{"compound": "Bi5Co6Mn8Si4", "space_group": "No. 65", "method": "r²SCAN", "formation energy [eV/atom]": -0.01}
{"compound": "B2C2Ca", "space_group": "No. 140", "method": "r²SCAN+rVV10", "formation energy [eV/atom]": -0.44}
{"compound": "Al4CO4", "space_group": "No. 4", "method": "r²SCANh", "formation energy [eV/atom]": -2.48, "observed": "Al4CO4 (Cmc21): formation enthalpy = -2303 kJ/mol (powder, 298.15 K, vapour pressure measurements)"}
{"compound": "AgBe7S16TlZn7", "space_group": "No. 8", "method": "r²SCANh", "formation energy [eV/atom]": -0.96}
{"compound": "Ge2PbSnY2", "space_group": "No. 59", "method": "r²SCAN", "formation energy [eV/atom]": -0.60}
{"compound": "Re21Si3Ti5", "space_group": "No. 160", "method": "r²SCAN", "formation energy [eV/atom]": -0.32}
{"compound": "PdTi39N40", "space_group": "I4", "method": "r²SCAN", "formation energy [eV/atom]": -1.87}
{"compound": "delafossite AlAuO2", "space_group": "No. 166", "method": "r²SCAN", "formation energy [eV/atom]": -2.09}
{"compound": "NaAu", "space_group": "P213", "method": "r²SCAN", "formation energy [eV/atom]": -0.24}
{"compound": "O6Y3Zr", "space_group": "No. 148", "method": "r²SCAN", "formation energy [eV/atom]": -3.68}
{"compound": "Ta6Au5C4", "space_group": "P63/mmc", "method": "r²SCAN", "formation energy [eV/atom]": -0.44}
{"compound": "Cu3KO12Rh6", "space_group": "No. 189", "method": "r²SCAN", "formation energy [eV/atom]": -0.93}